TaW [Cmmm, #65] / rev-vdW-DF2 (remark: without LO-TO splitting) / highest zone-center phonon frequency: 196 cm⁻¹
cesium calcium hydride [Pm-3m, #221] / r²SCAN+D4 (remark: without LO-TO splitting) / highest zone-center phonon frequency: 1027 cm⁻¹
stannous fluoride [Fm-3m, #225], lattice fixed to that of PbF<sub>2</sub> / DFT-PBEsol (remark: without LO-TO splitting) / highest zone-center phonon frequency: 218 cm⁻¹
RuMo2Al [Fm-3m] / MACE-MPA-0 (machine-learned potential) (remark: without LO-TO splitting) / highest zone-center phonon frequency: 306 cm⁻¹
Fe<sub>5</sub>Pd [P-3m1, #164] / MACE-MPA-0 (machine-learned potential) (remark: not the ground state; without LO-TO splitting) / highest zone-center phonon frequency: 185 cm⁻¹
4H-Cu [P63/mmc] / DFT-PBEsol (remark: without LO-TO splitting) / highest zone-center phonon frequency: 258 cm⁻¹
SrSi2 [P6/mmm] / DFT-r2SCAN (remark: without LO-TO splitting) / highest zone-center phonon frequency: 412 cm⁻¹
In4GaAlP6 [Cm] / DFT-PBEsol (remark: without LO-TO splitting) / highest zone-center phonon frequency: 404 cm⁻¹
LiHNb<sub>2</sub>O<sub>6</sub> [R3, #146] / PET-OMAD-S (machine-learned potential) (remark: without LO-TO splitting) / highest zone-center phonon frequency: 1234 cm⁻¹
ThSbS [P4/nmm, #129], lattice fixed to that of ThSbSe / DFT-r2SCAN (remark: without LO-TO splitting) / highest zone-center phonon frequency: 229 cm⁻¹
AuScHg<sub>2</sub> [Fm-3m, #225] / PET-MAD-S 1.6 (machine-learned potential) (remark: without LO-TO splitting) / highest zone-center phonon frequency: 160 cm⁻¹
rutile GeO2 [P42/mnm] / MACE-MPA-0 (machine-learned potential) (remark: without LO-TO splitting) / highest zone-center phonon frequency: 775 cm⁻¹ [observed: highest zone-centre phonon = 873 cm⁻¹ (rutile-type, 300 K, micro-Raman spectroscopy)]